DFT results

HSE06@PBE gives tetragonal HgS₄SnZn (space group I4̄, tetragonal) ([110] axis strained uniaxially by -1.5%) a calculated Eg (direct) of 2.182 eV.
HSE06@PBE predicts that trigonal AlBN₂ (space group P3m1, trigonal) ((0001) plane strained biaxially by -3%) has a calculated Eg (direct) of 5.979 eV.
HSE06@PBE gives monoclinic GeN₄Si₂ (space group P2₁/m, monoclinic) ((001) plane strained biaxially by +1.6%, remaining dimensions unchanged) a calculated Eg (direct) of 4.844 eV.
HSE06@PBE predicts that trigonal ordered Al₀.₅Ga₀.₅As (space group P3m1, trigonal) (at the lattice parameters of AlGaP₂) has a calculated Eg (direct) of 2.073 eV.
GW (G0W0@PBE) predicts that wurtzite GaN (space group P63mc) has a calculated Eg (direct) of 2.624 eV. When it is measured, the band gap is 3.4 eV (2H).
HSE03 predicts that rhombohedral AlBP₂ (space group R3m, rhombohedral) has a calculated Eg (direct) of 2.199 eV.
PBE0@PBE predicts that monoclinic ordered W₀.₂₅Mo₀.₇₅S₁.₂₅Se₀.₇₅ (space group Pm, monoclinic) (+6.75% shear, axes [010] and [001]) has a calculated Eg (direct) of 2.358 eV.
HSE06 gives tetragonal ordered In₀.₂₅Ga₀.₂₅Al₀.₅N (space group P4̄2m, tetragonal) a calculated Eg (direct) of 3.124 eV.
HSE06 gives orthorhombic ordered Na₀.₅Li₀.₅SbSe₂ (space group Pmm2, orthorhombic) a calculated Eg (direct) of 0.525 eV.
GW (G0W0@PBE) gives orthorhombic BN (space group Fmm2, orthorhombic) a calculated Eg (direct) of 6.236 eV. In experiments on BN (hexagonal (layered), P63/mmc), the smallest direct gap is 6.42 eV (film, 300 K, photocurrent excitation spectroscopy).
revTPSS predicts that rhombohedral ordered In₀.₅Al₁.₅O₃ (space group R3, rhombohedral) has a calculated Eg (direct) of 3.890 eV.
RPBE predicts that tetragonal AlO₄Ta (space group P4̄m2, tetragonal) (P = 4.5 GPa) has a calculated Eg (direct) of 3.245 eV.
PBE0 gives tetragonal Au₂GeS₄Zn (space group I4̄2m, tetragonal) a calculated Eg (direct) of 1.278 eV.
PBE predicts that rhombohedral ordered Mg₀.₅Cd₀.₅S (space group R3m, rhombohedral) ((0001) plane strained biaxially by -2%) has a calculated Eg (direct) of 1.853 eV.
LDA gives hexagonal GeSb₄Te₇ ((0001) plane strained biaxially by -2.4%) a calculated Eg (direct) of 0.377 eV.
PBE0@PBE predicts that cubic CdCl₃Cs ((001) plane strained biaxially by +2%) has a calculated Eg (direct) of 4.377 eV. Experimentally, unstrained CdCl3Cs (P63/mmc) has an optical gap of 4.75 eV (optical absorption).